{"formula": "tetragonal YSc₂GaN₄", "sg": "No. 139", "xc": "DFT (PBEsol)", "V/N [A^3/atom]": 11.7}
{"formula": "orthorhombic ordered W₀.₂₅Mo₀.₇₅S₂", "sg": "No. 25", "case": "+3% biaxial strain in the (010) plane", "xc": "MACE-MPA-0+D3(BJ) (machine-learned potential)", "V/N [A^3/atom]": 18.7}
{"formula": "monoclinic Pt₂Ni₂GeSi₃", "sg": "No. 6", "case": "+1% uniaxial strain along [100]", "xc": "DFT (PBEsol)", "V/N [A^3/atom]": 13.7}
{"formula": "ilmenite-type zinc metatitanate", "case": "-1.2% biaxial strain in the (11-20) plane", "xc": "rigid-ion Morse (force field)", "V/N [A^3/atom]": 10.2}
{"formula": "orthorhombic LaTiAl₂O₆", "sg": "No. 44", "xc": "DFT (PBEsol)", "V/N [A^3/atom]": 10.1}
{"formula": "orthorhombic Hf₄C₃N", "sg": "No. 65", "case": "+3% uniaxial strain along [100]", "xc": "DFT (PBEsol)", "V/N [A^3/atom]": 12.2}
{"formula": "orthorhombic CoNi₂Si₆", "sg": "No. 71", "case": "-1.6% biaxial strain in the (001) plane", "xc": "GFN1-xTB (tight binding)", "V/N [A^3/atom]": 14.2}
{"formula": "cubic perovskite lead hafnate", "observed": "PbHfO3 (Pbam): volume 14.12 Å³/atom (diffraction)", "xc": "MACE-MPA-0 (machine-learned potential)", "V/N [A^3/atom]": 14.4}
{"formula": "monoclinic ordered Sn₀.₂₅Ge₀.₇₅Te", "sg": "No. 6", "xc": "DFT (LDA)", "V/N [A^3/atom]": 27.2}
{"formula": "cubic RbPbBr3", "sg": "Pm-3m", "xc": "DFT (PBE)", "V/N [A^3/atom]": 42.9}
{"formula": "trigonal Ge₇C", "sg": "No. 156", "xc": "GFN1-xTB (tight binding)", "V/N [A^3/atom]": 21.5}
{"formula": "Sn3GeSi2N8", "sg": "Pm", "case": "+1.5% uniaxial strain along [010]", "xc": "PET-OMat-S (machine-learned potential)", "V/N [A^3/atom]": 14.0}